InAlO3 [R3] was studied in MACE-MPA-0 (machine-learned potential), where its volume equals 11.6 Å³/atom.

Within PET-OMat-S (machine-learned potential), HfSi4Ta2Ti [Pmmm, orthorhombic] (at 10 GPa) is found to have a volume of 15.1 Å³/atom.

Within DFT-PBE, CaFeMnP2 [I-4m2, tetragonal] is found to have a volume of 14.8 Å³/atom.

Within DFT-PBEsol, 3R-copper(I) aluminate (-1.6% biaxial strain in the (0001) plane) is found to have a volume of 9.7 Å³/atom. In the lab, unstrained CuAlO2 (R-3m) shows a volume of 10.04 Å³/atom (diffraction).

AlAs6Ga5 [Cm, monoclinic] was studied in PET-OMat-S (machine-learned potential), where its volume equals 23.8 Å³/atom.

Within DFT-PBEsol, AsB2In2Sb3 [Pmm2, orthorhombic] is found to have a volume of 24.0 Å³/atom.

Within PET-OMAD-S (machine-learned potential), C2Mo [P6_222, hexagonal] is found to have a volume of 8.6 Å³/atom.

Lu3Fe6Ni2Tl [P63/mmc] was studied in DFT-PBE, where its volume equals 15.7 Å³/atom.

Within DFT-PBEsol, Li2TaNbO6 [R-3] (+1.6% biaxial strain in the (0001) plane) is found to have a volume of 10.8 Å³/atom.

Lu2ScInN4 [I-4m2] (-0.75% biaxial strain in the (110) plane) was studied in RPBE, where its volume equals 13.2 Å³/atom.

Within DFT-r2SCAN, vanadium diphosphide [P6/mmm, hexagonal] is found to have a volume of 12.9 Å³/atom.

Within DFT-PBE, MgTi2O4 [Fd-3m] (-0.8% biaxial strain in the (001) plane) is found to have a volume of 11.1 Å³/atom.